{"formula": "orthorhombic SnSiO4", "sg": "Cmmm, orthorhombic", "case": "in the SnGeO4 lattice", "xc": "MACE-MPA-0 (machine-learned potential)", "polycrystalline shear modulus in the Voigt-Reuss-Hill approximation [GPa]": 97.17, "isotropic Young's modulus in the Voigt–Reuss–Hill (VRH) scheme [GPa]": 238.2, "Poisson's ratio (Hill)": 0.226, "polycrystalline longitudinal sound velocity [km s⁻¹]": 7.232, "isotropic aggregate V_S [km s⁻¹]": 4.305, "θ_D from elastic constants [K]": 635.6}
{"formula": "monoclinic SnReS2Se2", "sg": "P2/m, monoclinic", "xc": "MS2", "DOS near E_F (about ±0.2 eV) [states/eV per atom]": 0.573}
{"formula": "Ti3Si3N8", "sg": "P-6", "xc": "HSE06", "calculated smallest valence-to-conduction band gap at the same k-point [eV]": 3.328}
{"formula": "monoclinic Pb3Si2C3", "sg": "Pm, monoclinic", "xc": "PBEsol", "mass density [g/cm^3]": 7.075, "average distance from each atom to its closest neighbor [angstrom]": 1.947, "length of lattice vector a [angstrom]": 5.709, "unit-cell parameter b [angstrom]": 3.747, "unit-cell edge length c [angstrom]": 8.300, "angle β between the conventional lattice vectors a and c [degrees]": 109.3}
{"formula": "Ga2In2AsSb3", "sg": "Pm", "case": "-3% biaxial strain in the (100) plane", "xc": "r2SCAN", "atomic volume [Å³/atom]": 29.0}
{"formula": "Ti5WC3", "sg": "Cm", "case": "+1.12% shear strain between [010] and [100]", "xc": "GFN1-xTB (tight binding)", "E(ε) − E(0) [meV/atom]": 0.478, "σ_shear [GPa]": 1.134}
{"formula": "hexagonal Ni2Cu3Co3", "sg": "P-6m2, hexagonal", "xc": "PET-OMat-S (machine-learned potential)", "lowest zone-centre optic mode frequency (negative when imaginary) [cm⁻¹]": -71.96}
{"formula": "rhombohedral TiCr3O6", "sg": "R3, rhombohedral", "xc": "r2SCAN", "remark": "doubtful", "atomic volume [Å³/atom]": 9.9}
{"formula": "orthorhombic PdNi2", "sg": "Immm, orthorhombic", "case": "-2% biaxial strain parallel to (010)", "xc": "PBEsol", "d_max from Pd to its first coordination shell [angstrom]": 2.568, "out-of-plane strain ε_⊥ for the (010) orientation [%]": 2.748}
{"formula": "hexagonal Ti3C2Si", "sg": "P63/mmc, hexagonal", "xc": "SCAN", "remark": "doubtful: it includes the strain energy of another functional's geometry", "formation enthalpy [eV atom⁻¹]": -0.96}
{"formula": "orthorhombic germanium dioxide", "sg": "Pccn, orthorhombic", "xc": "TPSS", "remark": "doubtful: it includes the strain energy of another functional's geometry", "formation enthalpy [eV atom⁻¹]": -1.47, "measured": "GeO2 (amorphous): formation enthalpy = -1.856 eV/atom (298 K)"}
{"formula": "B2 CaCd", "xc": "r2SCAN", "DOS near E_F (about ±0.2 eV) [states/eV per atom]": 0.578, "Fermi velocity averaged over the Fermi surface [10⁵ m/s]": 8.037}
{"formula": "tetragonal hafnium germanate", "sg": "I-4m2, tetragonal", "xc": "MACE-MPA-0 (machine-learned potential)", "remark": "without LO-TO splitting", "ω_max(Γ) [cm⁻¹]": 698}
{"formula": "Ti2SiGe", "sg": "P2/m", "xc": "PBEsol", "remark": "without LO-TO splitting", "ω_max(Γ) [cm⁻¹]": 353}
{"formula": "cubic K2CuMnF6", "sg": "Fm-3m, cubic", "xc": "PBEsol", "mass density [g/cm^3]": 3.825, "average distance from each atom to its closest neighbor [angstrom]": 2.179, "length of lattice vector a [angstrom]": 8.140, "average nearest-neighbor distance at the 6-coordinate Cu site [angstrom]": 2.077}
{"formula": "tetragonal EuGa4", "sg": "I4/mmm, tetragonal", "case": "+4.5% biaxial strain parallel to (001)", "xc": "PBE", "magnetization M [μB/atom]": 1.37, "measured": "unstrained EuGa4 (I4/mmm): saturation moment per atom = 1.38 μB (single crystal, in a saturating field, saturation magnetization)"}
{"formula": "cubic perovskite lanthanum aluminate", "case": "[110] axis strained uniaxially by +3%", "xc": "PBE+D4", "CBM effective mass [m_0]": 0.55}
{"formula": "orthorhombic ScTiN2", "sg": "Pmmn, orthorhombic", "case": "[010] axis strained uniaxially by +2%", "xc": "PBEsol", "DOS near E_F (about ±0.2 eV) [states/eV per atom]": 0.311}
{"formula": "hexagonal lithium iodide", "sg": "P63mc, hexagonal", "xc": "PBEsol", "hole eff. mass (directional harmonic avg.) [m_0]": 0.895}
{"formula": "wurtzite SiGe", "sg": "P63mc", "xc": "PBE", "mass density [g/cm^3]": 3.789, "average distance from each atom to its closest neighbor [angstrom]": 2.425, "length of lattice vector a [angstrom]": 3.952, "unit-cell edge length c [angstrom]": 6.526, "average nearest-neighbor distance at the 4-coordinate Si site [angstrom]": 2.429}
{"formula": "Sr3Ti2SnO9", "sg": "P4/mmm", "case": "-2.4% uniaxial strain along [001]", "xc": "PBEsol", "remark": "doubtful", "hole eff. mass (directional harmonic avg.) [m_0]": 1.125}
{"formula": "cubic TaNbW2", "sg": "F-43m, cubic", "xc": "r2SCAN", "remark": "without LO-TO splitting", "ω_max(Γ) [cm⁻¹]": 236}
{"formula": "InGa2Al3N6", "sg": "Cm", "xc": "HSE06@PBE", "calculated bandgap [eV]": 3.13}
{"formula": "tetragonal Fe3PtPd2", "sg": "P4/mmm, tetragonal", "xc": "LDA (VWN)", "magnetization M [μB/atom]": 1.62}